NbPt3 (space group I4/mmm)
functional: LAK
calculated band gap: 0.00 eV

tetragonal AgGa$_2$AsS$_2$ (space group I-4m2), under 1 GPa pressure
functional: r²SCAN+D4
calculated band gap: 0.67 eV

orthorhombic NaLi$_3$Cl$_4$ (space group Imm2)
functional: HSE06
calculated band gap: 6.57 eV

trigonal ZrV$_5$N$_6$ (space group P-3m1)
functional: PBEsol
calculated band gap: 0.00 eV

orthorhombic Pd$_2$Cd$_5$Ag (space group Cmmm)
functional: vdW-DF3-opt1
calculated band gap: 0.00 eV

hcp hafnium
functional: HSEsol
calculated band gap: 0.00 eV
expt.: band gap 0 eV (a metal, no gap)

CuPd2In (space group Fm-3m)
functional: HSE06
calculated band gap: 0.00 eV

Mg3Zn4O7 (space group R3m), +3% biaxial strain in the (0001) plane, other dimensions held
functional: HISS
calculated band gap: 3.74 eV

monoclinic Si$_2$SnGe (space group Cc), under uniaxial strain of +1% in the [001] direction
functional: HSEsol
calculated band gap: 0.90 eV

rhombohedral SnGe$_3$ (space group R-3m), under uniaxial strain of +3% in the [11-20] direction
functional: HSE12
calculated band gap: 0.00 eV

trigonal Al$_3$PSb$_2$ (space group P3m1), in the unit cell of Ga$_3$PSb$_2$
functional: HISS+SOC
calculated band gap: 1.19 eV

rhombohedral MgHg$_3$SeTe$_3$ (space group R3m)
functional: optB88-vdW
calculated band gap: 0.00 eV